First-principles data

Q: What does r²SCAN+rVV10 give for γ-P₃N₅ (no spin)?
A: The formation energy is -0.41 eV per atom.
In the lab, P3N5 (phase not stated) shows a formation enthalpy of -71.4 kcal/mol (relative to white phosphorus).

Q: What does r2SCAN give for monoclinic Co₇Ge₃ (C2/m)?
A: The volume is 11.5 Å³ per atom.

Q: What does r2SCAN give for a (0001) slab of hexagonal Co₃Fe₅Hf₂Sc₂ (P-6m2)?
A: The surface energy is 2.27 J/m².

Q: What does G0W0 with spin-orbit coupling give for rhombohedral SbO₂ (R3m)?
A: The calculated band gap is 3.35 eV.
In the lab, SbO2 (phase not stated) shows an optical gap of 2.95 eV (UV spectroscopy).

Task: estimate the r2SCAN result for tetragonal CdCaTe₂ (P-42₁m).
Answer: magnetic moment 0.00 μB per atom

Task: estimate the HSE06 result for tetragonal MgBaAsF (P4/nmm).
Answer: calculated band gap 2.20 eV

Task: estimate the r²SCAN+rVV10 result for monoclinic TiKTe₂ (Cm).
Answer: calculated band gap 0.50 eV

Task: estimate the r2SCAN result for chalcopyrite CuGaSe2 (I-42d).
Answer: density 5.55 g/cm³, energy above competing phases -43 meV/atom and cohesive energy 3.52 eV/atom
Experimentally, it has a density of 5.56 g/cm³ (chalcopyrite) and a cohesive energy of 3.456 eV per atom (heat of atomization).

Q: What does r²SCAN+rVV10 give for monoclinic ZrRhSbSe₅ (Pm) (no spin)?
A: The calculated least direct gap is 0.43 eV.

Q: What does r2SCAN give for monoclinic V₄Ag₃O₁₂ (C2)?
A: The magnetic moment is 0.05 μB per atom.

Q: What does r²SCAN+U give for monoclinic Fe₃BaKO₆ (P2₁)?
A: The volume is 15.6 Å³ per atom.

Task: estimate the r2SCAN result for tetragonal La₃BaO₃ (P4/nmm).
Answer: density 6.04 g/cm³, energy above competing phases 49 meV/atom, cohesive energy 5.77 eV/atom and states at Fermi level 0.55 per eV per atom

Task: estimate the the RPA on the volume (on r²SCAN's orbitals) result for monoclinic InBiO₃ (C2/c).
Answer: volume by the RPA 14.48 Å³ per atom
As measured, InBiO3 (Pna21) has a volume of 13.99 Å³/atom (diffraction).

Task: estimate the r2SCAN result for orthorhombic Ni₄Co₅C (Immm).
Answer: magnetic moment 1.07 μB per atom

Q: What does r²SCAN+rVV10 give for HgAlSiSb3 (Pm)?
A: The volume is 27.8 Å³ per atom.

Q: What does r²SCAN+rVV10 give for hexagonal LiNaS (P6₃/mmc)?
A: The magnetic moment is 0.00 μB per atom.